Calculated properties

Compound, Space group, Case, Method, Remark, Result, observed
ordered Al₀.₅In₀.₅TaO₄, "Cm, No. 8", -, N12, -, computed electronic band gap 3.9 eV, -
oxygen, "P4₁2₁2, No. 92", at 4 GPa, HSE06+D3(BJ), -, net spin moment 1.0 μB per atom, -
Pt₂Ni₃Al₅, "C2/m, No. 12", -1.5% biaxial strain in the (001) plane, r2SCAN, -, ε⊥ (normal to the (001) plane) 1.220 %, -
SiGeO4, Cmmm, -, PBEsol, doubtful: two programs disagree under PBEsol, "Poisson's ratio νH in the Hill approximation 0.238; speed of sound (longitudinal, polycrystalline) 9.580 km/s", -
Sc4As2SbSe, P2/m, +1.2% biaxial strain in the (001) plane, PET-OMat-S (machine-learned potential), -, strain energy Es 2.398 meV atom⁻¹; mean in-plane normal stress in the tension-positive convention 1.475 GPa, -
Co₂Ag₂Cu₃, "Cm, No. 8", -, LDA, -, electronic density of states near the Fermi level (within about 0.2 eV) 0.759 states/eV per atom; spin polarisation of the electronic states near the Fermi level -56.56 %; max. atomic spin moment ms 1.487 μB, -
Ta7Ni, I4/mmm, on the lattice of V7Ni, BEEF-vdW, -, electronic density of states near the Fermi level (within about 0.2 eV) 0.588 states/eV per atom, -
Sr2RuZrO6, P4/mmm, -, HSE06, -, max. atomic spin moment ms 1.234 μB, -
GaAlBSb3, Cm, -, PBEsol, doubtful: the gap is so narrow that the bands may be crossed or inverted, computed smallest valence-to-conduction band gap at the same k-point 0.339 eV, -
ZnGa2S4, P-3m1, -, rev-vdW-DF2, -, volume 21 Å³/atom, -
ZrWCSi, "R3m, No. 160", -, SOGGA11, -, heat of formation -0.5 eV/atom, -
As₂Te₅, "C2/m, No. 12", -, HSE06+D3(BJ), -, computed electronic band gap 0.0 eV, -
MnCo₂B₄, "Immm, No. 71", spins parallel, HISS, -, max. atomic spin moment ms 2.958 μB, -
chromium nitride, "I4/mmm, No. 139", -1% biaxial strain in the (110) plane, r2SCAN, -, volume 9 Å³/atom, unstrained CrN (Fm-3m): volume 8.92 Å³/atom (diffraction)
Fe₅Ni₆Al, "Immm, No. 71", -, MACE-MPA-0 (machine-learned potential), -, volume 12 Å³/atom, -
Ba₂BiTaO₆, "C2/m, No. 12", -0.75% uniaxial strain along [001], PBEsol, -, median of the optical transition energies 6.339 eV; strain energy Es 0.499 meV atom⁻¹; tension-positive uniaxial stress -1.242 GPa, -
AlAsS₂, "P2/c, No. 13", -, OFR2, -, computed electronic band gap 0.0 eV, -
GeH3Cl, Cmc21, -2% biaxial strain in the (001) plane, HSE06+D3, -, computed smallest valence-to-conduction band gap at the same k-point 6.248 eV; strain energy Es 0.573 meV atom⁻¹; mean in-plane normal stress in the tension-positive convention -0.247 GPa, -
LiMnAu₂, "Fm3̄m, No. 225", -, SevenNet-l3i5 (machine-learned potential), -, volume 16 Å³/atom, -
Sr₂LaNbO₆, "C2/m, No. 12", -, HSE06, -, computed electronic band gap 4.7 eV, -
CH3BrClF, Pnma, -, HSE06+D3(BJ), -, computed smallest valence-to-conduction band gap at the same k-point 4.377 eV; direction-averaged hole mass mh (harmonic mean) 1.859 m₀, -
α-krypton difluoride, "I4/mmm, No. 139", at 2 GPa, HSE06+BSE, -, ground-state direct-exciton binding energy 4.272 eV; lowest bright exciton energy 2.243 eV, -
PtTe₂O₈, "C2/m, No. 12", -, LAK, -, computed smallest valence-to-conduction band gap at the same k-point 2.015 eV, -
MAX-phase V₂GaC, -, -, PBEsol, -, volume 12 Å³/atom, -
C₇H₉N, "Fdd2, No. 43", at 1.5 GPa, r2SCAN+rVV10, -, computed smallest valence-to-conduction band gap at the same k-point 4.280 eV, -
VFeAs₂, "Pmc2₁, No. 26", -, r2SCAN, -, net spin moment 0.8 μB per atom, -
CdMgSe2, Pmmn, on the lattice of PbMgSe2, HSE06, -, computed smallest valence-to-conduction band gap at the same k-point 1.173 eV; median of the optical transition energies 4.539 eV, -
C₂H₈FN₄O₄P, "Cc, No. 9", "-1.5% uniaxial strain along [001], other dimensions held", HSE06+D3, -, avg. NN distance rNN 1.151 angstrom; shortest F nearest-neighbour distance 1.572 angstrom; distance from F to its farthest first-shell neighbor 1.572 angstrom, -
NiRuGe₂, "P2₁/m, No. 11", -, r2SCAN, -, heat of formation -0.1 eV/atom, -
ordered KTa₀.₅Nb₀.₅O₃, "Fm3̄m, No. 225", -, r2SCAN, -, computed smallest valence-to-conduction band gap at the same k-point 2.243 eV, -
CdTiN2, P3m1, -, PBEsol, without LO-TO splitting, highest phonon wavenumber at q = 0 (without LO–TO splitting) 654 1/cm, -
ordered Hf₀.₅Zr₀.₅Fe₂, "F4̄3m, No. 216", +2% uniaxial strain along [001], r2SCAN+rVV10, -, net spin moment 1.2 μB per atom, -